First-principles data

Crystal & Symmetry & System & Functional & Remark & Result & observed \\
\hline
Ag2ZnGeTe4 & I-4 & +3.6% shear strain between [100] and [001] & MACE-MPA-0 (machine-learned potential) & - & lowest optical-branch frequency at the BZ center (negative for an imaginary mode) 30.61 cm^-1 & - \\
Mg$_3$CdO$_4$ & Cmmm & - & BEEF-vdW & without LO-TO splitting & ω$_{max}$(Γ) 557 cm^-1 & - \\
Hg2SeTe & Pmc21 & - & DFT (PBEsol) & doubtful & volume per atom 32 Å³/atom & - \\
Ca$_2$ZnCd$_3$Ga$_2$Al$_2$ & C2 & - & DFT (PBEsol) & - & volume per atom 21 Å³/atom & - \\
YLaAl$_4$ & F$\bar{4}$3m & - & DFT (PBEsol) & - & volume per atom 21 Å³/atom & - \\
Ru$_3$Ir$_2$Ag & P3m1 & - & DFT (r2SCAN) & - & ΔH$_f$ 0.1 eV atom⁻¹ & - \\
InGa2AlN2P2 & Pm & - & r2SCAN+rVV10+SOC & - & volume per atom 16 Å³/atom & - \\
BaMnZnF6 & P312 & - & DFT (PBEsol) & - & bulk modulus 62 GPa & - \\
Cd$_4$SSe$_3$ & P$\bar{4}$m2 & - & DFT (PBEsol) & without LO-TO splitting & ω$_{max}$(Γ) 258 cm^-1 & - \\
SrCaAl$_2$Si$_2$O$_8$F$_2$ & C2 & biaxially strained by -1.5% in the (010) plane & PBE0 & - & calculated lowest direct band-gap energy E$_{dir}$ 8.043 eV & - \\
MgAl$_2$HfO$_6$ & R3 & - & hybrid DFT (HSE06) & - & volume per atom 10 Å³/atom & - \\
MgTaIrZn & F$\bar{4}$3m & - & DFT (r2SCAN) & - & ΔH$_f$ -0.4 eV atom⁻¹ & - \\
K$_2$Mg$_2$PSb & P4mm & - & hybrid DFT (HSE06) & - & calculated bandgap energy 1.8 eV & - \\
Sr$_2$AuBiO$_6$ & C2/m & biaxially strained by +0.8% in the (010) plane & DFT (PBEsol) & - & calculated lowest direct band-gap energy E$_{dir}$ 1.578 eV & - \\
SrAgSn & P6$_3$/mmc & - & optB86b-vdW & doubtful & average DOS within approximately ±0.2 eV of the Fermi level 0.724 states/eV per atom & - \\
cubic antiperovskite Ca$_3$GeO & - & uniaxial strain ∥ [001]: -0.75% & hybrid DFT (HSE06) & - & calculated lowest direct band-gap energy E$_{dir}$ 0.430 eV; energy relative to the unstrained structure 0.476 meV/atom; tension-positive uniaxial stress -0.977 GPa & unstrained Ca3GeO (Imma): band gap 0.8 eV (powder, diffuse reflectance) \\